{"compound": "GeSe2", "system": "2D sheet", "method": "PBEsol", "electron affinity [eV]": 4.3}
{"compound": "InGaNAs", "space_group": "Cm, No. 8", "method": "LDA", "energy of formation [eV per atom]": -0.1}
{"compound": "ordered InP0.75As0.25", "space_group": "I-42m, No. 121", "method": "r2SCAN", "lattice constant a [Å]": 5.955, "lattice constant c [Å]": 11.91, "density [g/cm³]": 4.931, "mean distance to the nearest neighbour [Å]": 2.567}
{"compound": "FeCo2", "space_group": "C2/m", "system": "+3% biaxial strain in the (001) plane, other dimensions held", "method": "SevenNet-0 (machine-learned potential)", "energy relative to the unstrained cell [meV/atom]": 11.56, "mean in-plane stress, positive in tension [GPa]": 6.103}
{"compound": "MnCoPd3Ni3", "space_group": "P-4m2, No. 115", "system": "(001) biaxial strain, ε = -1%", "method": "PBE", "net moment [μB per atom]": 1.1}
{"compound": "Mo2SeTe3", "system": "sheet, +1% uniaxial strain along a shortest lattice vector, other dimensions held", "method": "PBE", "remark": "doubtful", "ionization potential [eV]": 5.1}
{"compound": "laitakarite (Bi4Se3)", "method": "PBE+D3(BJ)", "lattice constant a [Å]": 4.276, "lattice constant c [Å]": 39.52, "density [g/cm³]": 8.540, "mean distance to the nearest neighbour [Å]": 2.960, "shortest distance from Bi to its first shell of neighbours [Å]": 2.899, "longest distance from Bi to its first shell of neighbours [Å]": 3.416, "observed": "a = 4.27, c = 39.9 Å (single crystal)"}
{"compound": "Na6Sn2S7", "space_group": "C2/c, No. 15", "system": "-2.25% (100) biaxial strain, out-of-plane dimension fixed", "method": "PBE", "theoretical smallest direct gap [eV]": 2.072}
{"compound": "CaPd5", "space_group": "P6/mmm, No. 191", "method": "vdW-DF-cx", "volume [Å³ per atom]": 18, "observed": "volume = 16.15 Å³/atom (diffraction)"}
{"compound": "ordered Sn0.5Ge0.5", "space_group": "I-4m2, No. 119", "system": "+3.6% uniaxial deformation along [110], cell otherwise fixed", "method": "SCAN", "density of states within about 0.2 eV of the Fermi level [states/eV per atom]": 0.468, "mean Fermi velocity [10⁵ m/s]": 12.37}
{"compound": "MoTe2", "system": "sheet, -1% uniaxial strain in its plane, at right angles to a shortest lattice vector", "method": "LDA", "work function [eV]": 4.8}
{"compound": "NbSn2S3Se3", "space_group": "P3m1, No. 156", "system": "(0001) biaxial strain, ε = -3%", "method": "LDA", "density of states at the Fermi level [states/eV per atom]": 0.268}
{"compound": "Ga2AlB3N6", "space_group": "Amm2, No. 38", "method": "PBE+D3(BJ)", "volume [Å³ per atom]": 12}
{"compound": "Zn2SSe", "space_group": "P3m1", "system": "-0.75% biaxial strain in the (0001) plane", "method": "LDA", "strain normal to the (0001) plane [%]": 0.482}
{"compound": "Al2Ge4O11", "space_group": "P-1, No. 2", "method": "r2SCAN", "theoretical band gap [eV]": 3.0}
{"compound": "ordered Si0.5Ge0.5", "space_group": "P3m1, No. 156", "system": "+2.4% [11-20] uniaxial strain", "method": "GFN1-xTB (tight binding)", "energy relative to the unstrained cell [meV/atom]": 4.275, "uniaxial stress, positive in tension [GPa]": 2.393}
{"compound": "Li2SiO3", "space_group": "Cmc2_1, No. 36", "system": "(100) biaxial strain, ε = -2.4%", "method": "r2SCAN", "volume [Å³ per atom]": 9, "observed": "unstrained Li2SiO3 (Cmc21): volume = 9.83 Å³/atom (298 K, diffraction)"}
{"compound": "NbZr2MoB8", "space_group": "Pmmm, No. 47", "method": "PET-OMat-S (machine-learned potential)", "remark": "without LO-TO splitting", "top optical phonon [cm⁻¹]": 772}
{"compound": "CsLaAl2Ge2", "space_group": "Pmm2, No. 25", "method": "PET-MAD-S 1.6 (machine-learned potential)", "energy of formation [eV per atom]": -0.3}
{"compound": "BaC2", "space_group": "R-3m, No. 166", "method": "WC", "energy relative to the I4/mmm structure [meV/atom]": 20.94}
{"compound": "Ba2ZrPbO6", "space_group": "Fm-3m, No. 225", "method": "PBE", "mean electron mass [electron masses]": 0.37}
{"compound": "γ-Si3N4", "method": "PET-MAD-S 1.6+D3(BJ) (machine-learned potential)", "energy relative to the I-43d structure [meV/atom]": 46.92}
{"compound": "CoNiCu", "space_group": "P3m1", "system": "+1.5% biaxial strain in the (10-10) plane", "method": "EAM (force field)", "energy relative to the unstrained cell [meV/atom]": 3.944, "mean in-plane stress, positive in tension [GPa]": 3.607}
{"compound": "Li4NH", "space_group": "I4_1/a, No. 88", "system": "(100) biaxial strain, ε = +1%", "method": "PBEsol", "mean electron mass [electron masses]": 0.47}